Calculated properties

- orthorhombic PtSi (Pnma), -1.5% biaxial strain in the (001) plane: GGA-PBE volume 15.1 Å³ per atom [experiment: unstrained PtSi (Pnma): volume 14.79 Å³/atom (diffraction)]
- VWN2Se2 (P4mm), on the lattice of SnWN2Se2: r²SCAN electronic density of states near the Fermi level (within about 0.2 eV) 0.438 states/eV per atom
- K2WF4Cl2 (P4/mmm): GGA-PBE volume 22.0 Å³ per atom
- Cu7 In1 O4 (C2/m), +1.5% (001) biaxial strain: r²SCAN lattice parameter a 6.479 Å, b-axis lattice constant 6.088 Å, lattice constant c 8.836 Å, density ρ 6.029 g/cm3, average nearest-neighbour interatomic distance 1.892 Å, minimum first-shell distance around O 1.827 Å
- Mg1 O3 Zn2 (P-3m1), 6 GPa: GGA-PBE lowest ω_opt(Γ) (< 0 if imaginary) 122.0 cm^-1, mean electronic dielectric constant ε∞ 4.412
- Ge3 P8 Si3 (P-6): PET-OMat-S (machine-learned potential) elastic constant C44 28.62 GPa
- ZB indium monoarsenide, under uniaxial strain of -1.5% in the [111] direction: GGA-PBE volume 29.6 Å³ per atom [experiment: unstrained InAs (F-43m): volume 27.79 Å³/atom (diffraction)]
- Ba2 Nb1 O6 Ru1 (P4/mmm): MACE-MPA-0 (machine-learned potential) lowest ω_opt(Γ) (< 0 if imaginary) 87.18 cm^-1
- Bi2 Fe1 Mn1 O6 (P4/mmm): GGA-PBE volume 11.6 Å³ per atom
- Nb1 S1 Se1, two-dimensional structure: MACE-MPA-0 (machine-learned potential) average two-dimensional elastic modulus E2D 66.42 N/m
- Ge7 Si4 Sn5 (P3m1): LDA volume 24.4 Å³ per atom
- HfTiN (Cmmm), +3% biaxial strain in the (001) plane: GGA-PBEsol calculated bandgap energy 0.00 eV
- Pd2 Si2 Y1 (I4/mmm): GGA-PBE volume 17.2 Å³ per atom
- Ba1 Hf2 O6 Sr1 (P4/mmm): GGA-PBE density ρ 7.772 g/cm3, average nearest-neighbour interatomic distance 2.247 Å, lattice parameter a 4.168 Å, lattice constant c 8.336 Å, mean Hf-site bond distance (CN = 6) 2.084 Å
- Na2 O6 Pt1 (R-3), 3 GPa: GGA-PBEsol (remark: doubtful) directional harmonic mean hole mass ⟨1/mh*⟩⁻¹ 2.312 m0
- TaW2Mo3 (Pm), +0.75% uniaxial strain along [100]: GGA-PBE electronic density of states near the Fermi level (within about 0.2 eV) 0.447 states/eV per atom
- scandium(III) nitride (ScN) (P6₃mc), at the lattice parameters of InN: B3LYP calculated direct band gap 4.486 eV [experiment: unstrained ScN (rock-salt, Fm-3m): smallest direct gap 2.1 eV]
- Mo1 S4 Ta1 (C2/m): GGA-PBEsol calculated bandgap energy 0.00 eV
- C2 Mo3 N2 Nb1 (P3m1): r²SCAN electronic density of states near the Fermi level (within about 0.2 eV) 0.308 states/eV per atom
- PdPtMn2 (F-43m): WC (remark: not the ground state; doubtful: it includes the strain energy of another functional's geometry) heat of formation -0.01 eV per atom
- Ag1 Cu2 In1 (F-43m): LDA electronic density of states near the Fermi level (within about 0.2 eV) 0.271 states/eV per atom, Fermi velocity averaged over the Fermi surface 12.76 10⁵ m/s
- iron disilicide (FeSi₂) (P4/mmm), under uniaxial strain of -0.75% in the [100] direction: PET-OMat-S (machine-learned potential) (remark: without LO-TO splitting) highest phonon wavenumber at q = 0 (without LO–TO splitting) 534 cm^-1
- Co4 Nb1 Ti1 (F-43m): revPBE (remark: doubtful: the cell isn't fully relaxed) volume 12.7 Å³ per atom
- S4 Sn1 Zr1, two-dimensional structure: HSE06@PBE calculated bandgap energy 1.13 eV